First-principles data

Task: estimate the DFT-HSE06 result for SrNiP in P6̄m2, hexagonal.
Answer: volume 20 Å³/atom

Task: estimate the r2SCAN+rVV10 result for NbRhCu₄ in F4̄3m, cubic (at 3 GPa).
Answer: volume 12 Å³/atom

As measured, unstrained NiWO4 (P2/c) has a volume of 10.65 Å³/atom (diffraction).
Q: What does DFT-r2SCAN give for NiWO4 in P2/c (+1% biaxial strain in the (001) plane) (remark: not the ground state)?
A: The volume is 11 Å³/atom.

Q: What does optB88-vdW give for BaSrSTe in R3m?
A: The volume is 35 Å³/atom.

Q: What does PET-MAD-S 1.6 (machine-learned potential) give for BaMg₂InGa in Fmm2, orthorhombic?
A: The volume is 28 Å³/atom.

Experimentally, InSb (F-43m) at ambient pressure has a volume of 33.98 Å³/atom (diffraction).
Task: estimate the DFT-r2SCAN result for InSb-I (at 3 GPa).
Answer: volume 33 Å³/atom

Q: What does DFT-PBEsol give for TiW in P4/nmm, tetragonal?
A: The volume is 16 Å³/atom.

Q: What does HSE06+D3 give for CuAlTe2 in Pm (remark: doubtful)?
A: The volume is 27 Å³/atom.

Q: What does DFT-HSE06 give for SrCdZn2Sn in Imm2?
A: The volume is 24 Å³/atom.

Task: estimate the r2SCAN+D3(BJ) result for SNF in P4̄2₁c, tetragonal (at 2 GPa).
Answer: volume 13 Å³/atom

Q: What does DFT-PBEsol give for Sc2RuP in Amm2?
A: The volume is 17 Å³/atom.

Task: estimate the DFT (LDA) result for MgTiRhGa in F4̄3m, cubic.
Answer: volume 14 Å³/atom

Q: What does DFT-r2SCAN give for NaLiH4O2BrI in Pm (at 8 GPa)?
A: The volume is 12 Å³/atom.

Task: estimate the LAK result for Th2N2Se in P-3m1 (+1% uniaxial strain along [1-100]).
Answer: volume 21 Å³/atom

Measurements on YTiGe (P4/nmm) find a volume of 20.85 Å³/atom (diffraction).
Task: estimate the DFT-PBEsol result for YTiGe in P4/nmm, tetragonal.
Answer: volume 20 Å³/atom

Task: estimate the PET-MAD-S 1.6+D3(BJ) (machine-learned potential) result for Lu₂InGaN₄ in Amm2, orthorhombic.
Answer: volume 15 Å³/atom